Simulation summary

trigonal Ga$_{3}$P$_{2}$N (space group P3m1, no. 156) / PET-OMAD-S (machine-learned potential) / Hill shear modulus: 48.77 GPa / E$_{VRH}$: 125.1 GPa / C$_{11}$: 160.6 GPa / C$_{12}$: 61.43 GPa / C$_{13}$: 55.18 GPa / C$_{33}$: 203.6 GPa
NiCuAl (space group P3m1) / r²SCAN / wavenumber of the lowest-lying optical phonon at the Brillouin zone centre (negative if imaginary): 109.3 cm-1 / phonon-limited basal-plane resistivity at 300 K: 8.874 μΩ-cm / c-axis resistivity due to electron-phonon scattering at 300 K: 6.218 μΩ-cm / electron-phonon coupling strength λ: 0.227 / conduction-electron mean free path at 300 K: 11.92 nm
rhombohedral NaSbTe$_{2}$ (space group R-3m, no. 166) / PET-OMAD-S (machine-learned potential) / Hill shear modulus: 16.23 GPa / E$_{VRH}$: 41.35 GPa / C$_{11}$: 56.57 GPa / C$_{12}$: 20.34 GPa / C$_{13}$: 19.14 GPa / C$_{33}$: 45.08 GPa
zircon-type LuVO$_{4}$ (space group I4$_{1}$/amd, no. 141) / LDA / theoretical band-gap energy: 2.95 eV [measured: optical gap = 3.76 eV (at an unstated temperature, by optical absorption, on a single crystal)]
trigonal BeZnSeTe (space group P3m1, no. 156), (0001) in-plane biaxial strain of -1.5%, no out-of-plane cell relaxation / optB86b-vdW+U / ΔE vs. the undeformed cell: 4.774 meV per atom / mean in-plane stress σ$_{∥}$ (positive = tensile): -2.319 GPa
BeZnS2 (space group P63mc) / GGA-PBEsol / harmonic mean of the directional hole effective masses: 0.541 m₀ / Hill shear modulus: 44.81 GPa / E$_{VRH}$: 114.5 GPa / C$_{11}$: 142.9 GPa / C$_{12}$: 57.81 GPa
CsCl-type ScAg, under an applied pressure of 7.5 GPa / revPBE / average DOS within approximately ±0.2 eV of the Fermi level: 0.815 states/eV per atom / average Fermi velocity: 4.514 10⁵ m/s
rutile RuO$_{2}$ / GGA-PBE / average DOS within approximately ±0.2 eV of the Fermi level: 0.596 states/eV per atom